Computed values

Task: estimate the r²SCAN+rVV10 result for CoPtNi2Si5 [P3m1].
Answer: volume 13.2 Å³ per atom

Q: What does PET-OMat-S (machine-learned potential) give for Ti₃Mo [Fm3̄m, cubic]?
A: The volume is 16.4 Å³ per atom.

Task: estimate the PET-MAD-S 1.6+D3(BJ) (machine-learned potential) result for ordered Cd₀.₅Zn₀.₅Te₀.₇₅S₀.₂₅ [Cm, monoclinic].
Answer: volume 28.7 Å³ per atom

Task: estimate the MACE-MPA-0 (machine-learned potential) result for FeAsSe [P21/c].
Answer: volume 15.8 Å³ per atom

Q: What does DFT-PBEsol give for Y8O3N3 [C222] (remark: doubtful: it relaxed to a cell whose proportions differ from the given one's by over 8%)?
A: The volume is 16.1 Å³ per atom.

Task: estimate the hybrid DFT (HSE06) result for PdSe2 [Pa-3].
Answer: volume 19.9 Å³ per atom
As measured, PdSe2 (Pbca) has a volume of 21.20 Å³/atom (diffraction).

Task: estimate the PET-OMAD-S (machine-learned potential) result for SrAg₂Te₂ [C2/c, monoclinic].
Answer: volume 30.0 Å³ per atom

Q: What does MACE-MPA-0 (machine-learned potential) give for Cu2Ni3Sn2 [Cm]?
A: The volume is 15.6 Å³ per atom.